Simulation summary

According to DD-r2SCANH, Al2GaP3 (space group P3m1) has a calculated Eg (direct) of 3.173 eV.
At the HSE level, GaNbO4 (space group I-4m2) shows a calculated Eg (direct) of 3.553 eV.
At the GW (G0W0 from PBE) level, GaO4Ta (space group Cmmm) (uniaxially strained by +2% along [100]) shows a calculated Eg (direct) of 3.364 eV.
At the TASK level, Cd2PtO4 (space group Pbam) (on the lattice of Ca2PtO4) shows a calculated Eg (direct) of 1.668 eV.
According to LC-ωPBE, AgAs2Ga3S2 (space group P-4m2) has a calculated Eg (direct) of 6.110 eV.
According to GW (G0W0 from HSE06), O4TiZn2 (space group P-3m1) has a calculated Eg (direct) of 5.240 eV. Experimentally, O4TiZn2 (cubic inverse spinel, Fd-3m) has an optical gap of 3.56 eV (direct Tauc plot, phase assigned within multiphase powder, diffuse reflectance Tauc plot).
According to WC, As4BeCdSi2 (space group I-4) (uniaxially strained by -1.5% along [001]) has a calculated Eg (direct) of 1.152 eV.
According to r²SCAN, Al2AsSb (space group R3m) has a calculated Eg (direct) of 1.084 eV.
According to optB88-vdW, NaPSr (space group F-43m) has a calculated Eg (direct) of 1.907 eV.
According to r²SCAN, MgNb2O6 (space group C2/m) has a calculated Eg (direct) of 4.409 eV. When MgNb2O6 (Pbcn) is measured, the optical gap is 4.2 eV (single crystal, 15 K, optical absorption edge).
According to PBEsol+D3(BJ)+SOC, CsHS (space group P21/m) (biaxial ε∥ = -1%, (010) plane) has a calculated Eg (direct) of 3.011 eV.
According to WC, Mg3HgTe4 (space group P-43m) (at 6 GPa) has a calculated Eg (direct) of 1.328 eV.